First-principles data

When double perovskite tricalcium tungstate ((100)-plane biaxial strain: +1.5%) is calculated with DFT-r2SCAN, the E_strained − E_unstrained is 4.073 meV/atom and the mean in-plane normal stress in the tension-positive convention is 3.566 GPa. We ran DFT-r2SCAN on BaBe2ZnB2O6F2 in P-3 and found that its volume per atom is 10.1 Å^3/atom. When Mo3GaC2 in P63/mmc (on the lattice of Cr3GaC2) is calculated with DFT-r2SCAN, the electronic density of states near the Fermi level (within about 0.4 eV) is 0.550 states/eV per atom, the Hill-averaged shear modulus GH is 163.1 GPa, the E_Hill is 434.3 GPa, the elastic stiffness constant C11 is 585.8 GPa, the elastic stiffness constant C12 is 325.8 GPa and the elastic stiffness constant C13 is 370.2 GPa. We ran CHGNet 0.3.0+D3(BJ) (machine-learned potential) on 1T-SnSe2 in P-3m1 (+0.75% biaxial strain in the (10-10) plane) and found that its volume per atom is 24.6 Å^3/atom. Experimentally, unstrained SnSe2 (P-3m1) has a volume of 25.73 Å³/atom (diffraction). When B2 TiIr is calculated with DFT-r2SCAN, the spectral reflectance at 589 nm is 42.34 %, the absorption index k at 589 nm is 1.901 and the optical constant n at 193 nm is 1.084. We ran DFT-HSE06 on orthorhombic nickel selenate (NiSeO4) in Cmcm, orthorhombic (remark: not the ground state) and found that its E_form is -0.95 eV atom⁻¹. When rhombohedral SrVF6 in R-3m, rhombohedral (lattice fixed to that of BaVF6) is calculated with GAM, the maximum site-projected spin moment is 1.056 Bohr magnetons. We ran PET-OMat-S (machine-learned potential) on Ti4TaCu5 in P4/mmm (remark: without LO-TO splitting) and found that its highest phonon wavenumber at q = 0 (without LO–TO splitting) is 222 cm^-1.